First-principles data

face-centered cubic Au; WC; density of states within about 0.4 eV of the Fermi level: 0.311 states/eV per atom; Drude plasma energy (mean over directions): 9.016 eV; resistivity times mean free path, ρλ (mean over directions): 8.437 10⁻¹⁶ Ω m² [expt.: plasma energy = 8.9 eV (Drude fit with constant interband permittivity)]
Fe2PBr (P4mm), sheet, 1 layer; PBE+D3(BJ); density of states within about 0.2 eV of the Fermi level: 0.610 states/eV per atom; spin polarisation near the Fermi level: -1.59 %; largest spin moment on one atom: 2.334 μB
Bi<sub>3</sub>SbTe<sub>6</sub> (Cm), two-dimensional structure, number of layers: 2; rVV10; cleavage energy: 0.43 J/m2
Zn<sub>5</sub>S<sub>2</sub>Se<sub>2</sub>Te (Imm2); r²SCAN; lattice constant a: 4.004 Å; lattice constant b: 4.005 Å; lattice constant c: 28.05 Å; density: 4.995 g/cm³; mean distance to the nearest neighbour: 2.425 Å; shortest distance between two atoms: 2.367 Å
PbBr2 (P3m1); r2SCAN+rVV10; volume: 35.1 Å³/atom [expt.: PbBr2 (Pnma): volume = 30.32 Å³/atom (diffraction)]
PbGeSi<sub>4</sub>C<sub>4</sub>Sn<sub>2</sub> (Cm); PET-OMAD-S (machine-learned potential); volume: 16.9 Å³/atom
Nb<sub>3</sub>S<sub>2</sub>O<sub>2</sub> (Pm); r²SCAN; density of states within about 0.4 eV of the Fermi level: 0.379 states/eV per atom
Pd4S (P-421c), (100) surface, 7.7 Å film; PBEsol; density of states within about 0.2 eV of the Fermi level: 0.634 states/eV per atom
half-Heusler TiCoSb; PBEsol; lattice constant a: 5.817 Å [expt.: a = 5.872 Å (MgAgAs type (half-Heusler))]
BiSbSeTe<sub>2</sub> (C2/m), two-dimensional structure, number of layers: 2; rev-vdW-DF2; ionization potential: 5.11 eV
NbTi<sub>3</sub>Si<sub>4</sub> (Pmmm), neutral Si antisite on the Nb site, simulation box of 32 atoms; LDA; mean outward shift of the defect site's first shell of neighbours: -0.023 Å; largest shift of a host atom: 0.200 Å
Si<sub>5</sub>Ge<sub>2</sub>Sn<sub>3</sub> (R3m); PBEsol; lattice constant a: 4.110 Å; lattice constant c: 50.49 Å